- L12 TaCo3 (#221), at 4.5 GPa: EAM (force field) V/N 12.1 Å³ per atom; vs experimental value: TaCo3 (Pm-3m) at ambient pressure: volume = 12.36 Å³/atom (diffraction)
- rhombohedral As8Te9 (#166): PBE+D3(BJ) V/N 26.1 Å³ per atom
- trigonal Cd6Te5Se (#157), +1.6% biaxial strain in the (0001) plane: bond-order (force field) V/N 33.6 Å³ per atom
- hexagonal NbWB4 (#187): GGA-PBE V/N 9.5 Å³ per atom
- rock-salt germanium(II) sulfide: GGA-PBEsol V/N 19.0 Å³ per atom; vs experimental value: GeS (Pnma): volume = 20.48 Å³/atom (diffraction)
- tetragonal InGaBi2 (#115): vdW-DF-cx V/N 28.5 Å³ per atom
- trigonal NiZn5O6 (#156), -1% biaxial strain in the (0001) plane: CHGNet 0.3.0 (machine-learned potential) V/N 12.3 Å³ per atom
- Al2SeS (R3m), +1.2% biaxial strain in the (0001) plane: PET-OMAD-S+D3(BJ) (machine-learned potential) V/N 22.2 Å³ per atom
- hexagonal YbC6 (#194): GGA-PBEsol V/N 10.1 Å³ per atom
- CoCuTe4 (P21/c), +1.5% biaxial strain in the (001) plane: LDA V/N 21.5 Å³ per atom
- stannite Cu2ZnGeSe4 (I-42m), +3% biaxial strain in the (001) plane: LDA V/N 21.2 Å³ per atom; vs experimental value: unstrained Cu2ZnGeSe4 (I-42m): volume = 21.73 Å³/atom (diffraction)
- SnHfSe4 (Cmmm): GGA-PBE V/N 27.5 Å³ per atom
- trigonal InAlAsSb (#156): optB88-vdW V/N 30.0 Å³ per atom
- orthorhombic Ti2N2ClBr (#25), +1.5% biaxial strain in the (001) plane: MACE-MPA-0+D3(BJ) (machine-learned potential) V/N 17.6 Å³ per atom
- RbAu (Pm-3m), -1.5% biaxial strain in the (001) plane: MACE-MPA-0 (machine-learned potential) V/N 35.8 Å³ per atom; vs experimental value: unstrained RbAu (Pm-3m): volume = 34.41 Å³/atom (293 K, diffraction)
- BaCu3Ga4 (P4/mmm), +1% biaxial strain in the (001) plane: GGA-PBE V/N 19.6 Å³ per atom
- rhombohedral Ge9Si (#160): GFN1-xTB (tight binding) V/N 24.1 Å³ per atom
- cubic Hf3TiN4 (#221): MACE-MPA-0 (machine-learned potential) V/N 11.2 Å³ per atom
- tetragonal Ag2InGaS4 (#82), -2.4% uniaxial strain along [001]: PBE+D3(BJ) V/N 22.8 Å³ per atom
- orthorhombic HfTa3O8 (#65): GGA-PBEsol V/N 10.2 Å³ per atom
- Ta2O5 (Cmmm): GGA-PBE V/N 14.1 Å³ per atom; vs experimental value: Ta2O5 (Pmmm): volume = 12.73 Å³/atom (diffraction)
- orthorhombic ZrSi3O8 (#65): MACE-MPA-0 (machine-learned potential) V/N 9.2 Å³ per atom
- monoclinic Y2Sc3AlN6 (#8): MACE-MPA-0+D3(BJ) (machine-learned potential) V/N 11.9 Å³ per atom
- trigonal PbHgSeTe (#156): LDA V/N 34.4 Å³ per atom